With r²SCAN+rVV10, we obtain for trigonal W3Se2Te4 (P3m1) (uniaxially strained by +1.6% along [1-100]) a unit cell dimension a of 3.497 Å, a c-axis lattice parameter of 21.47 Å, a density of 8.994 g/cm³, an avg. NN distance r_NN of 2.664 Å, a shortest center-to-vertex distance in the Se coordination polyhedron of 2.569 Å and a d_max from Se to its first coordination shell of 2.585 Å. With r2SCAN, we obtain for Ni3Ag6InSb (Cm) a unit cell dimension a of 8.650 Å, a unit-cell edge length b of 4.064 Å, a c-axis lattice parameter of 10.63 Å, a density of 9.895 g/cm³, an avg. NN distance r_NN of 2.735 Å and a conventional unit cell angle β of 107.9 degrees. Calculations on MnPt4Ni5 (P4/m) with PBEsol yield a unit cell dimension a of 5.902 Å, a c-axis lattice parameter of 3.605 Å, a density of 14.92 g/cm³ and an avg. NN distance r_NN of 2.570 Å. With PBEsol, we obtain for ferroelectric perovskite cadmium metatitanate (Pna21) (-1.5% biaxial strain parallel to (010)) a unit cell dimension a of 5.336 Å, a unit-cell edge length b of 5.357 Å, a c-axis lattice parameter of 7.535 Å, a density of 6.422 g/cm³, an avg. NN distance r_NN of 1.989 Å and a shortest center-to-vertex distance in the Ti coordination polyhedron of 1.919 Å. In experiments on CdTiO3 (Pna21), a = 5.417, b = 5.348, c = 7.615 Å (diffraction, on the paper's own axes). In experiments on unstrained CdTiO3 (perovskite, Pnma), the density is 6.32 g/cm³. Calculations on O2BrF (Cc) (at 3 GPa) with HSE06+D3 yield a unit cell dimension a of 8.685 Å, a unit-cell edge length b of 4.971 Å, a c-axis lattice parameter of 6.137 Å, a density of 3.727 g/cm³, an avg. NN distance r_NN of 1.649 Å and a shortest center-to-vertex distance in the Br coordination polyhedron of 1.589 Å. Calculations on orthorhombic Cu2GeSe3 (copper germanium selenide) (Cmc21) (-1.5% biaxial strain parallel to (010)) with HSE06 yield a unit cell dimension a of 11.63 Å, a unit-cell edge length b of 6.926 Å, a c-axis lattice parameter of 6.407 Å, a density of 5.620 g/cm³, an avg. NN distance r_NN of 2.370 Å and a shortest center-to-vertex distance in the Cu coordination polyhedron of 2.402 Å. When unstrained Cu2GeSe3 (tetragonal) is measured, the density is 5.63 g/cm³ (300 K). Calculations on LaNi2AsN (Cmcm) with r2SCAN yield a unit cell dimension a of 3.700 Å, a unit-cell edge length b of 11.38 Å, a c-axis lattice parameter of 6.918 Å, a density of 7.870 g/cm³, an avg. NN distance r_NN of 2.164 Å and a shortest center-to-vertex distance in the Ni coordination polyhedron of 1.955 Å. As measured, LaNi2AsN (Cmcm) has a = 3.716, b = 11.415, c = 6.979 Å (300 K, powder X-ray diffraction, on the paper's own axes). With r2SCAN, we obtain for monoclinic AgPtCu2 (P2/c) (+1% biaxial strain parallel to (001)) a unit cell dimension a of 4.578 Å, a unit-cell edge length b of 5.632 Å, a c-axis lattice parameter of 4.743 Å, a density of 12.48 g/cm³, an avg. NN distance r_NN of 2.651 Å and a shortest center-to-vertex distance in the Pt coordination polyhedron of 2.647 Å.